Computed values

compound  space group  system  method  remark  result  expt.
La3Ti4O12  Amm2  neutral H interstitial, 38-atom cell, from the pure elements  OFR2  doubtful: it includes the strain energy of another functional's geometry  formation enthalpy 0.5 eV  -
Au5In  P2/m  (110) face, film thickness 11.4 Å  r²SCAN+D3(BJ)+SOC  doubtful: it includes the strain energy of another functional's geometry  specific surface energy 1.1 J/m²  -
stannite CZTSe  -  B_Sn center, 1 in every 4 substituted  SOGGA11  doubtful: it includes the strain energy of another functional's geometry  energy of substitution 1.1 eV  -
AlBi2O6Sc  P21/c  -  GGA-PBEsol  -  computed minimum direct band gap 2.724 eV  -
Heusler Co2MnSi  -  -  r²SCAN+rVV10  -  near-Fermi-level density of states (DOS, window half-width ≈ 0.4 eV) 0.303 states/eV per atom; maximum site-projected spin moment 3.135 Bohr magnetons  ordered moment 3.6 μB (L21, for Mn)
AcBi2KLi2  P-3m1  (11-20) face, film thickness 9.8 Å  r2SCAN meta-GGA  -  specific surface energy 0.6 J/m²  -
AlSiP3  Pnma  (100) surface, 11.7 Å film  WC  doubtful: the gap is so narrow that the bands may be crossed or inverted  computed minimum direct band gap 0.477 eV  -
AlInZr2  I-4m2  Cd_In center, doped with 11.1% cadmium  GGA-PBEsol  -  near-Fermi-level density of states (DOS, window half-width ≈ 0.4 eV) 0.668 states/eV per atom  -
AsSiTe2Ti2  P-4m2  ultrathin sheet, 1L  DFT-LDA  -  formation energy -0.7 eV atom⁻¹  -
LaOSn  P4/nmm  (100) face, film thickness 10.1 Å  GGA-PBEsol  doubtful  near-Fermi-level density of states (DOS, window half-width ≈ 0.2 eV) 0.239 states/eV per atom  -
Pb3STe3Zn  Amm2  -  HSE12  -  volume 32 Å³/atom  -
BiSb5Sr8  I-4  neutral O_i center, 28-atom cell, chemical potentials of the pure elements  optB88-vdW  doubtful: it includes the strain energy of another functional's geometry  formation enthalpy -3.1 eV  -
Au4CrPd4  I4/mmm  -  GGA-PBEsol  not the ground state  single-crystal elastic constant C13 163.9 GPa; single-crystal elastic constant C33 227.0 GPa; single-crystal elastic constant C44 77.55 GPa; maximum site-projected spin moment 3.172 Bohr magnetons; Hill-averaged Poisson ratio 0.365; isotropic aggregate VP 4.118 km s⁻¹  -
Sc4Bi4TeSe3  I4mm  -  GGA-PBEsol  -  formation energy -0.9 eV atom⁻¹  -
Ag8Cr  I4/mmm  (001) face, film thickness 4.1 Å  r2SCAN meta-GGA  doubtful  near-Fermi-level density of states (DOS, window half-width ≈ 0.2 eV) 0.378 states/eV per atom; degree of spin polarisation around EF -16.70 %  -
stage-2 C12Li  -  -  r²SCAN+D3(BJ)  -  computed electronic band gap 0.0 eV  band gap 0 eV (a metal, no gap)
KCN  Cc  (010) surface, 4.4 Å film  HSE12  -  ionisation energy 8.0 eV  -
Ca3MoO6  R-3  -  GGA-PBEsol  -  computed electronic band gap 2.7 eV  -
Fe2Ge  -  film with its surfaces parallel to the (10-10) planes, approx. thickness 11 Å, Ni instead of the outermost Fe  HSE06 hybrid DFT  -  computed electronic band gap 0.0 eV  -
lithium triniobate  P21/c  -  DD-RSH-CAM  -  computed electronic band gap 5.7 eV  band gap 3.71 eV (powder, diffuse reflectance)
AlHf3P  Cmcm  -  MS-B86bl  -  near-Fermi-level density of states (DOS, window half-width ≈ 0.4 eV) 0.625 states/eV per atom  -
AlCoTi  P-62m  -  PET-OMat-S (machine-learned potential)  -  K0 144 GPa  -
AlGaPSb  P3m1  neutral Ga_P center (site 1 of 3), simulation box of 48 atoms  TM  doubtful: the moment doesn't fit the electron count, so bands are partly filled on this k-mesh  cell spin magnetic moment 1.372 Bohr magnetons; maximum site-projected spin moment 0.188 Bohr magnetons  -
O2Sn3Sr9  P-3m1  Sb_Sn center (site 2 of 2), 1 in every 6 substituted  r2SCAN meta-GGA  -  lattice parameter a 7.375 Å; c-axis lattice parameter 9.046 Å; ⟨dNN⟩ (dopant site, 12-fold coordination) 3.711 Å; relative variation of the volume per atom -0.411 %  -